Simulation summary

crystal, symmetry, measured, functional, bulk elastic modulus [GPa]
Y3Zr2N4, C2/m, -, r2SCAN meta-GGA, 160
YGa3N4, #8, -, r2SCAN meta-GGA, 158
Y7Al24NbO48, #1, -, r2SCAN meta-GGA, 171
Ca8La8Fe8RhSn7O48, #1, -, r²SCAN+U, 172
Y3Al3Cr2O12, Ia-3d, -, r2SCAN meta-GGA, 184
SrIr2Si2, #139, -, r2SCAN meta-GGA, 115
Nb5Sn, #164, -, r2SCAN meta-GGA, 170
Ac3In11, #71, -, r²SCAN+rVV10, 55
U2Pt2Cd, #127, -, r2SCAN meta-GGA, 108
Y4AsS3, #139, -, r2SCAN meta-GGA, 94
Li3Cr2VO6, #12, -, r²SCAN+U, 136
In2AlN3, I-4m2, -, r²SCAN+rVV10, 164
beta-AuCd, -, -, r2SCAN meta-GGA, 107
Ta3Cr8Al, #156, -, r2SCAN meta-GGA, 244
CePd2Ga3, #191, -, r2SCAN meta-GGA, 112
Lu12FeTa3O28, C2, -, r2SCAN meta-GGA, 160
In2SnO5, Pnma, -, r2SCAN meta-GGA, 178
Tl2HfSeS2, #11, -, r²SCAN+rVV10, 37
Ni2MnGa, #123, Ni2MnGa (Fm-3m): bulk modulus 133 GPa, r2SCAN meta-GGA, 167
CdP4, #14, -, r2SCAN meta-GGA, 64
Bi2Ge2Se5, P-3m1, -, r2SCAN meta-GGA, 28
Fe7PtN2, #123, -, r2SCAN meta-GGA, 207
Rb2Pb2Se3, C2/c, -, r²SCAN+rVV10, 25
Mn3Co3Ga2, R3m, -, r2SCAN meta-GGA, 145
ZrNbNi6, #25, -, r2SCAN meta-GGA, 207
AgAu5Al, P4/mmm, -, r2SCAN meta-GGA, 129
Zr3N, #182, -, r2SCAN meta-GGA, 142
Mg4CoIn7Sn4As16, I-4, -, r²SCAN+rVV10, 58
Sc8RuCu2, #12, -, r2SCAN meta-GGA, 80
PrAuIn, #189, -, r2SCAN meta-GGA, 83
Bi3In3S8, #166, -, r²SCAN+rVV10, 61
Y6In2O, #225, -, r2SCAN meta-GGA, 65